Simulation summary

ordered W<sub>0.25</sub>Mo<sub>0.75</sub>Se<sub>2</sub> in #187, biaxial ε<sub>∥</sub> = -2%, (0001) plane; GW (G0W0@r2SCAN); calculated E<sub>g</sub>^dir: 2.180 eV
Ge<sub>3</sub>SeTe<sub>2</sub> in #139; MGGAC; calculated E<sub>g</sub>^dir: 0.192 eV
Pt5PdS12 in C2/m, +0.8% uniaxial strain along [100]; TASK; calculated E<sub>g</sub>^dir: 1.084 eV
In<sub>2</sub>Ga<sub>2</sub>B<sub>4</sub>AsP<sub>7</sub> in #1, ordered P1 structure with 25% unlike-atom pairs; DFT (r2SCAN); calculated E<sub>g</sub>^dir: 0.447 eV
C<sub>2</sub>H<sub>6</sub>Zn in #14; HSE06+D3(BJ); calculated E<sub>g</sub>^dir: 5.690 eV
ZnGa<sub>2</sub>Se<sub>4</sub> in #227; PBEsol+D3(BJ); calculated E<sub>g</sub>^dir: 0.526 eV [expt.: ZnGa2Se4 (defective stannite, I-42m): band gap 2.44 eV (single crystal, 0 K, temperature-dependent optical absorption)]
In4Te2SeS in R3m, +0.75% biaxial strain in the (0001) plane; HSE06+D3; calculated E<sub>g</sub>^dir: 0.868 eV; total energy per atom referenced to zero strain: 0.801 meV/atom; mean biaxial stress (tension positive): 0.516 GPa
BaPdS<sub>2</sub> in #63, (001) plane strained biaxially by -3%, remaining dimensions unchanged; PBE0; calculated E<sub>g</sub>^dir: 2.168 eV
Sc2O2Se in P-3m1; PBEsol+U; calculated E<sub>g</sub>^dir: 1.977 eV
Mg<sub>6</sub>S<sub>2</sub>SeTe<sub>3</sub> in #156; GW (G0W0@HSE06); calculated E<sub>g</sub>^dir: 3.287 eV
SrInCuS<sub>2</sub>Se in #63; hybrid DFT (HSE06); calculated E<sub>g</sub>^dir: 1.252 eV
W<sub>2</sub>SO<sub>5</sub> in #99; mBJ; calculated E<sub>g</sub>^dir: 1.663 eV
ordered Mg<sub>0.25</sub>Hg<sub>0.75</sub>S<sub>0.25</sub>Te<sub>0.75</sub> in #25; HSEsol; calculated E<sub>g</sub>^dir: 0.422 eV
BaLa<sub>2</sub>MnS<sub>5</sub> in #140, (101)-layered antiferromagnetic order; SOGGA; calculated E<sub>g</sub>^dir: 1.260 eV
Cd2Hg3Se2TeS2 in Pm, at 1.5 GPa; hybrid DFT (HSE06); calculated E<sub>g</sub>^dir: 0.295 eV
LiScHf<sub>2</sub>O<sub>6</sub> in #146, at the lattice parameters of LiScPb<sub>2</sub>O<sub>6</sub>; hybrid DFT (HSE06); calculated E<sub>g</sub>^dir: 6.400 eV
SnBr2 in Pnma, +3% uniaxial strain along [001]; r2SCAN+rVV10; calculated E<sub>g</sub>^dir: 2.672 eV [expt.: unstrained SnBr2 (Pnma): band gap 3.4 eV (powder, 300 K, diffuse reflectance)]
Cs<sub>2</sub>InSb in #11, under uniaxial strain of -1% in the [010] direction; DFT (PBEsol); calculated E<sub>g</sub>^dir: 0.297 eV
LiSe in #194; MS1; calculated E<sub>g</sub>^dir: 0.784 eV
LaMoN<sub>3</sub> in #11, biaxial ε<sub>∥</sub> = +2%, (001) plane; PBEsol0; calculated E<sub>g</sub>^dir: 3.107 eV
ordered Mg<sub>0.5</sub>Cd<sub>0.5</sub>Se in #187; HSE03; calculated E<sub>g</sub>^dir: 1.403 eV
ordered CuAl<sub>0.5</sub>In<sub>0.5</sub>O<sub>2</sub> in #166; CAM-B3LYP; calculated E<sub>g</sub>^dir: 6.361 eV; VRH shear modulus G: 52.69 GPa; Hill-averaged Young's modulus: 142.2 GPa; elastic stiffness constant C<sub>11</sub>: 212.1 GPa; elastic stiffness constant C<sub>12</sub>: 97.46 GPa; elastic stiffness constant C<sub>13</sub>: 102.8 GPa
hexagonal perovskite barium nickelate, +2% biaxial strain in the (0001) plane; DFT (r2SCAN); calculated E<sub>g</sub>^dir: 1.711 eV
p-chloranil (C<sub>6</sub>Cl<sub>4</sub>O<sub>2</sub>); DSH; calculated E<sub>g</sub>^dir: 4.420 eV